crystal, space group, experiment, method, remark, result
GeRuO4, Cmmm, -, r2SCAN, -, saturation magnetic polarisation Js 0.00 T
MgMn2Pd3, P4/mmm, -, r2SCAN, -, saturation magnetic polarisation Js 0.00 T; abs(P(EF)) 0.00 %; magnetic energy difference ΔE = E_other − EFM (lowest-energy other order) -84 meV per magnetic atom
Gd2Ni2O5, P2_1/c, -, r2SCAN+U, the magnetic order is undecided, saturation magnetic polarisation Js 0.36 T; magnetic energy difference ΔE = E_other − EFM (lowest-energy other order) -46 meV per magnetic atom
Ni2InGaO5, P-1, -, r2SCAN+U, -, saturation magnetic polarisation Js 0.00 T; magnetic energy difference ΔE = E_other − EFM (lowest-energy other order) -62 meV per magnetic atom
NiAlTaO6, P6_322, -, r2SCAN+U, -, saturation magnetic polarisation Js 0.00 T
NiHf2O6, P2/c, -, r2SCAN+U, -, saturation magnetic polarisation Js 0.00 T
Co6B, Cmcm, -, r2SCAN, the magnetic order is undecided, saturation magnetic polarisation Js 1.64 T; abs(P(EF)) 64 %; magnetic energy difference ΔE = E_other − EFM (lowest-energy other order) 0.0 meV per magnetic atom
Fe3O4 (triiron tetraoxide), C2/m, Fe3O4 (Fd-3m): saturation magnetisation 0.603 T (bulk value), r2SCAN+U, -, saturation magnetic polarisation Js 0.00 T; magnetic energy difference ΔE = E_other − EFM (lowest-energy other order) -175 meV per magnetic atom
MnAl2, I4/mmm, -, r2SCAN, -, saturation magnetic polarisation Js 0.00 T; abs(P(EF)) 0.00 %; magnetic energy difference ΔE = E_other − EFM (lowest-energy other order) -43.2 meV per magnetic atom
Cu5Co13O24, Cm, -, r2SCAN+U, -, saturation magnetic polarisation Js 0.00 T; magnetic energy difference ΔE = E_other − EFM (lowest-energy other order) -12 meV per magnetic atom
Pb2AlOsO6, Fm-3m, -, r2SCAN, -, saturation magnetic polarisation Js 0.00 T
Ba4CaGe, P4/nmm, -, r2SCAN, -, saturation magnetic polarisation Js 0.00 T
FeCrTe5, P2_1/c, -, r2SCAN+rVV10, the magnetic order is undecided, saturation magnetic polarisation Js 0.00 T; abs(P(EF)) 0.00 %; magnetic energy difference ΔE = E_other − EFM (lowest-energy other order) -29 meV per magnetic atom
InVO3, P-1, -, r2SCAN+U, -, saturation magnetic polarisation Js 0.00 T; magnetic energy difference ΔE = E_other − EFM (lowest-energy other order) -14 meV per magnetic atom
Co4NiIr5, P2/m, -, r2SCAN, -, saturation magnetic polarisation Js 0.93 T; abs(P(EF)) 37 %; magnetic energy difference ΔE = E_other − EFM (lowest-energy other order) 10.4 meV per magnetic atom
Gd2Mo2O7, I4_1/a, "Gd2Mo2O7 (cubic pyrochlore, Fd-3m): saturation moment per atom 1.436 μB (powder, 2.5 K, magnetisation)", r2SCAN+U, -, saturation magnetic polarisation Js 1.50 T; magnetic energy difference ΔE = E_other − EFM (lowest-energy other order) 1 meV per magnetic atom